Calculated properties

The (11-20) surface of Ca2SbBr (space group P-6m2, #187) (slab thickness = 5.3 Å) was studied in DFT (PBEsol), where its ionisation energy equals 4.25 eV. Within DFT-LDA, a 2D form of Janus PtSSe (2 ML) (remark: doubtful) is found to have an ionisation energy of 4.64 eV. Within HSE06 hybrid DFT, the (001) surface of NaCl-type SnSe (slab thickness = 11.9 Å) is found to have an ionisation energy of 4.18 eV. When SnSe (orthorhombic (GeS-type, Pnma)) is measured, the ionisation energy is 4.92 eV ((100) face, XPS secondary cut-off). Within r2SCAN meta-GGA, the (110) surface of NaNO2 (space group Imm2, #44) (slab thickness = 12.1 Å) is found to have an ionisation energy of 6.01 eV. Within RPBE, the (110) surface of PbCl2 (space group Fm-3m, #225) (slab thickness = 4.9 Å) is found to have an ionisation energy of 6.72 eV. The (100) surface of SiC (space group C2/m) (10.0 Å film) was studied in r2SCAN meta-GGA, where its ionisation energy equals 4.34 eV. Measurements on SiC (phase not stated) find an ionisation energy of 6.46 eV (p-type; sum of electron affinity and band gap). Within DFT (PBEsol), the (010) surface of Cd2ZnMg3Te6 (space group Cm, #8) (slab thickness = 6.8 Å) is found to have an ionisation energy of 5.41 eV. Within vdW-DF2, the (101) surface of In2Ba3O6 (space group I4/mmm, #139) (slab thickness = 4.1 Å) is found to have an ionisation energy of 4.48 eV. The (11-20) surface of ordered Si0.5Ge0.25Sn0.25 (space group R3m, #160) (H-passivated thin film, t = 8.2 Å) was studied in revPBE, where its ionisation energy equals 4.52 eV. Within DFT-LDA, a 2D form of alpha-GeS (1L nanosheet) is found to have an ionisation energy of 5.14 eV. In experiments on GeS (orthorhombic layered, Pnma), the ionisation energy is 5.74 eV (XPS). Within PBE+D3(BJ), a 2D form of PtSnSe4 (space group C2/m, #12) (2 ML) is found to have an ionisation energy of 5.34 eV. A 2D form of BN (biaxially strained in-plane by +1.6%) was studied in HSE06@PBE, where its ionisation energy equals 6.68 eV. Within HSEsol, the (010) surface of MgHf2O5 (space group Cmcm) (10.3 Å film) is found to have an ionisation energy of 8.36 eV. A 2D form of ZnPbTe2 (space group P63mc, #186) (3 ML) was studied in r2SCAN+D3(BJ) (remark: doubtful), where its ionisation energy equals 4.84 eV. Within DFT-LDA, the (001) surface of B1 CsCl (slab thickness = 13.8 Å) is found to have an ionisation energy of 5.93 eV. Experimentally, CsCl (Pm-3m) has an ionisation energy of 7.71 eV (photoelectric threshold). Within DFT (PBEsol), the (0001) surface of h-MgO (slab thickness = 8.5 Å) is found to have an ionisation energy of 5.61 eV. Experiment gives MgO (Fm-3m) an ionisation energy of 9.1 eV (UPS). A (001) thin film of SrH2 (approximately 14 Å thick, with Cl on the outermost H sites) was studied in DFT (PBE), where its ionisation energy equals 5.60 eV. The (10-10) surface of wurtzite ZnO (slab thickness = 11.2 Å) was studied in r2SCAN meta-GGA, where its ionisation energy equals 5.98 eV. When it is measured, the ionisation energy is 7.82 eV ((10-10) face). The (11-20) surface of InGaO3 (space group R3c, #161) (slab thickness = 10.5 Å) was studied in DFT (PBEsol), where its ionisation energy equals 7.05 eV. Within DFT (PBEsol), the (11-20) surface of CdSnSeTe (space group R3m, #160) (slab thickness = 6.4 Å) is found to have an ionisation energy of 4.88 eV. A (110) film of InAs (about 9 Å thick, with N for the outermost As) was studied in DFT (PBE), where its ionisation energy equals 4.84 eV. A sheet of LiOH (space group P4/nmm) (1 layer) was studied in DFT (PBE), where its ionisation energy equals 5.08 eV. A 2D form of MoO3-II (1L nanosheet) was studied in DFT-LDA, where its ionisation energy equals 8.74 eV. As measured, MoO3 (Pnma) has an ionisation energy of 9.5 eV. Within rSCAN, the (100) surface of In2GaPAs2 (space group I-4m2, #119) (slab thickness = 8.4 Å) is found to have an ionisation energy of 5.27 eV.